Rb2MnI5Br [I4mm] was studied in r²SCAN, where its density of electronic states g(E) within roughly 0.2 eV on either side of the Fermi level equals 0.309 states/eV per atom, its near-E_F spin polarization equals 35.43 % and its largest local spin magnetic moment μ_spin equals 3.644 Bohr magnetons.

Within rVV10, CuSiS3 [C2/m] is found to have a density of electronic states g(E) within roughly 0.2 eV on either side of the Fermi level of 0.502 states/eV per atom, a near-E_F spin polarization of -32.74 %, a Hill shear modulus of 16.45 GPa, a VRH-averaged elastic modulus E of 41.49 GPa, a largest local spin magnetic moment μ_spin of 0.189 Bohr magnetons and a ν_H of 0.261.

Ru3Si [Fm-3m] (on the lattice of Fe3Si) was studied in r²SCAN, where its density of electronic states g(E) within roughly 0.2 eV on either side of the Fermi level equals 1.231 states/eV per atom and its average Fermi velocity equals 2.552 10⁵ m/s.

Ni2B [I4/mcm] (at 4.5 GPa) was studied in DFT-LDA, where its density of electronic states g(E) within roughly 0.2 eV on either side of the Fermi level equals 0.598 states/eV per atom.

SnCu [P6/mmm] was studied in HSE, where its density of electronic states g(E) within roughly 0.2 eV on either side of the Fermi level equals 0.319 states/eV per atom.

Within GGA-PBEsol, W6GeSi2 [P-62m] (on the lattice of Ti6GeSi2) is found to have a density of electronic states g(E) within roughly 0.2 eV on either side of the Fermi level of 0.645 states/eV per atom.

Within r²SCAN, TaNi5 [P-62m] (-1.5% uniaxial strain along [0001]) is found to have a density of electronic states g(E) within roughly 0.2 eV on either side of the Fermi level of 0.726 states/eV per atom, an energy relative to the unstrained structure of 2.495 meV per atom and a uniaxial normal stress (compression negative) of -4.662 GPa.

Ti3Rh2Ag [P4/mmm] was studied in GGA-PBEsol (remark: doubtful), where its density of electronic states g(E) within roughly 0.2 eV on either side of the Fermi level equals 1.252 states/eV per atom.

tellurium [Pm-3m] (at 1.5 GPa) was studied in DFT-LDA, where its density of electronic states g(E) within roughly 0.2 eV on either side of the Fermi level equals 0.534 states/eV per atom, its average Fermi velocity equals 16.33 10⁵ m/s, its direction-averaged Drude plasma frequency equals 11.16 eV and its orientation-averaged ρλ product equals 6.461 10⁻¹⁶ Ω m².

La2Al3Ge [Pmm2] was studied in r²SCAN (remark: doubtful), where its density of electronic states g(E) within roughly 0.2 eV on either side of the Fermi level equals 0.347 states/eV per atom.

AlTaPt2 [Pmm2] was studied in r2SCAN-L, where its density of electronic states g(E) within roughly 0.2 eV on either side of the Fermi level equals 0.458 states/eV per atom and its average Fermi velocity equals 4.595 10⁵ m/s.

Within r²SCAN, Mn2InSn [P4/mmm] (remark: not the ground state) is found to have a density of electronic states g(E) within roughly 0.2 eV on either side of the Fermi level of 0.725 states/eV per atom, an average Fermi velocity of 4.499 10⁵ m/s, a near-E_F spin polarization of -48.50 % and a largest local spin magnetic moment μ_spin of 4.054 Bohr magnetons.

Within r²SCAN, In4AsSb3 [P3m1] is found to have a density of electronic states g(E) within roughly 0.2 eV on either side of the Fermi level of 0.029 states/eV per atom.

Within PBEsol+SOC, SrPtZn [P63/mmc] (remark: doubtful) is found to have a density of electronic states g(E) within roughly 0.2 eV on either side of the Fermi level of 0.372 states/eV per atom.

Within LDA (VWN), PtTe5 [Cmmm] (at 4.5 GPa) is found to have a density of electronic states g(E) within roughly 0.2 eV on either side of the Fermi level of 0.362 states/eV per atom.

ZrMoS2Te2 [P-6m2] was studied in r2SCAN+rVV10, where its density of electronic states g(E) within roughly 0.2 eV on either side of the Fermi level equals 0.552 states/eV per atom and its largest local spin magnetic moment μ_spin equals 0.018 Bohr magnetons.

CoRuAg [I4mm] was studied in DFT-LDA, where its density of electronic states g(E) within roughly 0.2 eV on either side of the Fermi level equals 1.118 states/eV per atom, its average Fermi velocity equals 2.827 10⁵ m/s and its largest local spin magnetic moment μ_spin equals 0.001 Bohr magnetons.

When Cr2Se3 (R-3) is measured, the ordered moment is 2.6 μB (for Cr, 6.5 K, quoted from the magnetic structure study of Adachi et al.). Within DFT-LDA, chromium sesquiselenide [R-3c] is found to have a density of electronic states g(E) within roughly 0.2 eV on either side of the Fermi level of 0.151 states/eV per atom, a near-E_F spin polarization of 99.48 % and a largest local spin magnetic moment μ_spin of 3.334 Bohr magnetons.

Within HSEsol+SOC, TaTi3CN [Cm] is found to have a density of electronic states g(E) within roughly 0.2 eV on either side of the Fermi level of 0.533 states/eV per atom.

Within vdW-DF, Ti6IrBi [Pm-3] (+1% biaxial strain in the (001) plane) is found to have a density of electronic states g(E) within roughly 0.2 eV on either side of the Fermi level of 1.149 states/eV per atom.

LaSc2InN4 [P4/mmm] was studied in GGA-PBEsol, where its density of electronic states g(E) within roughly 0.2 eV on either side of the Fermi level equals 0.174 states/eV per atom.

Within r²SCAN, SrPdSn2Si [I4mm] is found to have a density of electronic states g(E) within roughly 0.2 eV on either side of the Fermi level of 0.297 states/eV per atom.

BaPdPbSi2 [I4mm] was studied in optB88-vdW, where its density of electronic states g(E) within roughly 0.2 eV on either side of the Fermi level equals 0.387 states/eV per atom.

Within MS2, ZrAl2Si [I4/mmm] is found to have a density of electronic states g(E) within roughly 0.2 eV on either side of the Fermi level of 0.409 states/eV per atom and an average Fermi velocity of 5.259 10⁵ m/s.